Simulation summary

[r²SCAN+rVV10] selenium (P3121, no. 152): elastic stiffness constant C33 = 90.30 GPa, elastic stiffness constant C44 = 22.83 GPa; vs experiment: C33 76.1 GPa (trigonal, single crystal, 298 K), C44 14.9 GPa (hexagonal, single crystal, 300 K)
[PET-OMat-S (machine-learned potential)] CoAg3Cu2 (P4mm), at 1.5 GPa: average volume per atom = 14.5 Å³/atom
[PBEsol] palladium (Fm-3m, no. 225): elastic stiffness constant C44 = 77.16 GPa; vs experiment: C44 71.73 GPa (cubic, single crystal, 300 K)
[r2SCAN] cristobalite-type boron phosphate (I-4, no. 82), under uniaxial strain of +1% in the [100] direction: average volume per atom = 10.6 Å³/atom; vs experiment: unstrained BPO4 (I-4): volume 10.38 Å³/atom (diffraction)
[LDA] Y3In5N8 (Cmm2, no. 35), +2.4% isotropic strain within the (001) plane (remark: doubtful): hole effective mass (harmonic mean over directions) = 0.516 m_e, strain energy = 16.09 meV per atom
[PBE] τ-Ta2Ni21B6: average volume per atom = 10.0 Å³/atom
[PBEsol] Ba2YNbO6 (Fm-3m), +2% biaxial strain in the (111) plane: lowest q = 0 optical phonon frequency ν_opt (minus sign if imaginary) = -96.82 cm-1, relative permittivity εr (electronic contribution, averaged over directions) = 4.875, static refractive index n(0) averaged over directions = 2.208, optical anisotropy Δn (ne − no) = -0.008
[r2SCAN] GaAl2BN4 (Pm, no. 6), under 6 GPa: average volume per atom = 9.2 Å³/atom
[rev-vdW-DF2] alpha-tin selenide (Pnma, no. 62): average volume per atom = 27.3 Å³/atom; vs experiment: SnSe (Fm-3m): volume 27.27 Å³/atom (diffraction)
[GW (G0W0 from PBE)] zinc-blende aluminum arsenide (F-43m, no. 216), +2% isotropic strain within the (111) plane: calculated Eg^dir = 2.291 eV; vs experiment: unstrained AlAs (F-43m): smallest direct gap 2.9 eV (300 K)
[PBE] rutile tin dioxide (P42/mnm, no. 136), -1% isotropic strain within the (001) plane: average volume per atom = 12.4 Å³/atom; vs experiment: unstrained SnO2 (P42/mnm): volume 11.91 Å³/atom (diffraction)
[WC] CuO (P42/mmc), +4.5% shear strain between [110] and [001]: N(E) within ~0.2 eV of EF = 0.557 states/eV per atom, average vF = 2.967 10⁵ m/s, strain energy = 0.618 meV per atom, shear stress τ = 0.427 GPa
[GFN1-xTB (tight binding)] ordered Ge0.875Si0.125 (Amm2, no. 38), sheared by +4.5% between the [001] and [100] axes: lowest q = 0 optical phonon frequency ν_opt (minus sign if imaginary) = 49.05 cm-1
[PBEsol] InAlO3 (R32, no. 155), +0.8% isotropic strain within the (11-20) plane: average volume per atom = 10.7 Å³/atom
[PBE] Cr2F5 (C2/c), -0.75% uniaxial strain along [010]: average volume per atom = 13.2 Å³/atom; vs experiment: unstrained Cr2F5 (C2/c): volume 12.85 Å³/atom (diffraction)
[AM05] bromargyrite (silver bromide), +1% isotropic strain within the (111) plane (remark: doubtful): hole effective mass (harmonic mean over directions) = 0.539 m_e; vs experiment: unstrained AgBr (Fm-3m): hole mass 1.11 m_e (weighted average)